Crystal	Space group	System	Method	Remark	Result	lab value
CoRuAl	I4mm, #107	-	PBEsol	without LO-TO splitting	highest optical phonon frequency at Γ 340 1/cm	-
HfTiFe3Sb2	Cm, #8	ordered Cm structure	PBEsol	doubtful	conduction-band effective mass 2.78 m_0	-
CuFe3Ni3	R3m, #160	-	SevenNet-0 (machine-learned potential)	-	volume per atom 11 Å^3/atom	-
L12 PdCu3	-	[110] axis strained uniaxially by -0.75%	PBEsol	-	volume per atom 12 Å^3/atom	unstrained PdCu3 (Pm-3m): volume 12.56 Å³/atom (diffraction)
GeSi7	R-3m	+1.6% biaxial strain in the (0001) plane	GFN1-xTB (tight binding)	-	electronic DOS in a window of about ±0.2 eV centered on the Fermi energy 0.711 states/eV per atom; strain energy Es 6.893 meV atom⁻¹; average in-plane stress (tensile positive) 2.869 GPa	-
ZnO	P3m1, #156	-	rMS-RPBEl	-	conduction-band effective mass 0.14 m_0	ZnO (phase not stated): electron mass 0.24 m_e (single crystal, bare mass, above LO phonon frequency, Faraday effect)
ordered Hf0.8Zr0.2S2	C2/m, #12	under +3% shear between [010] and [001]	LDA	-	calculated electronic band gap 0.8 eV	-
In2O3	Pbcn	+1.2% shear strain between [001] and [010]	PET-OMAD-S (machine-learned potential)	-	strain energy Es 0.315 meV atom⁻¹; σ_shear 0.693 GPa	-